DFT results

formula  symmetry  case  theory  remark  result  experiment
Al4AgNiSr2  Pm  -  DFT (r2SCAN)  -  lattice parameter a 4.188 Å; unit cell dimension b 7.380 Å; lattice constant c 6.146 Å; calculated density 4.181 g/cc; average nearest-neighbor distance 2.644 Å; mean interatomic distance between silver and its 6 nearest neighbouring atoms 2.639 Å  -
SnGeTeS3  P1  -  DFT (r2SCAN)  -  average volume per atom 30 Å^3/atom  -
GaCoU  P-62m  -  DFT (LDA)  -  electronic DOS in a window of about ±0.4 eV centered on the Fermi energy 1.654 states/eV per atom; spin polarization near the Fermi level 26.72 %; highest spin moment of any atom 0.836 Bohr magnetons  -
VSrO3  P21/m  (010) facet, 7.9-Å-thick slab  r2SCAN+D3(BJ)-ATM  -  IP 3.4 eV  -
ZrSe3 (zirconium triselenide)  P21/m  Al_Se (site 2 of 3), 1 out of 24  BEEF-vdW  -  calculated HOMO-LUMO gap 0.000 eV  -
PbSnAlNaO6  R3  -  hybrid DFT (HSE06)  -  hole effective mass mh* harmonically averaged over directions 2.955 mₑ; enthalpy of mixing ΔH_mix from the R3 end members NaAlPb2O6 and NaAlSn2O6 -7.526 meV atom⁻¹  -
Ti3AlC2 (titanium aluminum carbide 312)  P63/mmc  Sb_Al, 1 out of 8  optB88-vdW  doubtful: it includes the strain energy of another functional's geometry  energy of substitution -0.5 eV  -
GaMnB  Cmmm  (110) facet, 5.5-Å-thick slab  DFT-PBEsol  -  specific surface energy 2.2 J/m2  -
Ni2SrGe2  I4/mmm  (101) facet, 7.6-Å-thick slab  DFT (r2SCAN)  -  electronic DOS in a window of about ±0.2 eV centered on the Fermi energy 0.571 states/eV per atom  -
NbTaSr3O8  R3m  -  evGW0@r2SCAN  -  calculated band gap Eg 6.1 eV  -
AlPSe3  C2/m  -  r2SCAN+D3(BJ)  -  lattice parameter a 17.02 Å; unit cell dimension b 3.460 Å; lattice constant c 10.04 Å  -
ordered CuIn0.5Al0.5Te2  I-4  Ge_In, 1 out of 5  r2SCAN+D3(BJ)-ATM  doubtful: it includes the strain energy of another functional's geometry  energy of substitution 1.6 eV  -
BiSnIn2Cu4  Pmm2  -  DFT (r2SCAN)  -  ΔHf 0.0 eV per atom  -
RuIrCa  Imma  -  hybrid DFT (HSE06)  -  electronic DOS in a window of about ±0.4 eV centered on the Fermi energy 0.685 states/eV per atom  -
InMg6Ba2  C2/m  (100) facet, 5.3-Å-thick slab  HISS  doubtful: it includes the strain energy of another functional's geometry  specific surface energy 0.5 J/m2  -
NbYN2O  Pmc21  (010) facet, 18.5-Å-thick slab  r2SCAN+D3(BJ)  -  IP 5.4 eV  -
SnLa5Ge2  Fmmm  neutral O_i, 32-atom simulation cell, with respect to the elemental phases  MACE-MPA-0 (machine-learned potential)  -  formation energy -6.1 eV  -
Ni5Sc  P6/mmm  -  LDA (VWN)  -  electronic DOS in a window of about ±0.4 eV centered on the Fermi energy 1.180 states/eV per atom; highest spin moment of any atom 0.000 Bohr magnetons  -
As2Te3 (arsenic telluride)  P-1  -  HSE06+D3(BJ)  -  calculated largest energy gap near the Fermi level 0.552 eV; calculated HOMO-LUMO gap 0.552 eV  As2Te3 (amorphous): optical gap 0.83 eV (298 K, from (αħω)^1/2 extrapolation)
Ta2CSb2  R-3m  2D sheet, 1 ML  r2SCAN+D3(BJ)  doubtful  cleavage energy 0.5 J/m2  -
beta-molybdenum digermanide  -  Pb_Mo, doped with 11.1% lead  DFT (r2SCAN)  -  lattice parameter a 3.383 Å; lattice constant c 8.340 Å; mean distance between the dopant and its 10 nearest neighbours 2.891 Å; volumetric strain based on volume per atom 5.768 %  -
L12 TiPd3  Pm-3m  (311) surface, 7.0 Å film  hybrid DFT (HSE06)  -  electronic DOS in a window of about ±0.2 eV centered on the Fermi energy 0.355 states/eV per atom  -
C15 ScIr2  Fd-3m  Hf substituting for Sc, 1 in 8  MS2  doubtful: the average over energy may be far from the value at the Fermi level itself, and can even change the other way  electronic DOS in a window of about ±0.4 eV centered on the Fermi energy 0.783 states/eV per atom  -
ordered Cd0.2Hg0.8Te  Imm2  (010) facet, 11.5-Å-thick slab  DFT (r2SCAN)  -  specific surface energy 0.2 J/m2  -
CdZn7S7Se  P3m1  -  mBEEF  -  calculated largest energy gap near the Fermi level 1.545 eV; calculated HOMO-LUMO gap 1.545 eV  -
Sn2Ca  R-3m  -  MS0  -  electronic DOS in a window of about ±0.2 eV centered on the Fermi energy 0.181 states/eV per atom; average Fermi velocity 4.531 10⁵ m/s  -
ordered In0.6Al0.4P  C2/m  (010) facet, 7.5-Å-thick slab  hybrid DFT (HSE06)  -  calculated band gap Eg 0.0 eV  In0.6Al0.4P (alloy, P63mc): band gap 2.23 eV (nanostructure, 300 K, photoluminescence)
Ga2Sc6N  Fm-3m  -  DFT (LDA)  -  electronic DOS in a window of about ±0.4 eV centered on the Fermi energy 0.864 states/eV per atom  -
Ga4NiPt3La2  P-4m2  -  DFT (r2SCAN)  -  lattice parameter a 4.331 Å; lattice constant c 10.19 Å  -
Bi2Mg4N  I4/mmm  -  PET-OMat-S (machine-learned potential)  -  bulk modulus B 58 GPa  -
CdCu2SiS4  Pmn21  As_Cu, 1 out of 8  DFT (r2SCAN)  doubtful: a label or description may not fit the structure that was computed  mean distance between the dopant and its 4 nearest neighbours 2.558 Å  -
AgSbS2 (silver antimony sulfide)  P2/c  -  DFT-PBEsol  -  hole effective mass mh* harmonically averaged over directions 0.487 mₑ  -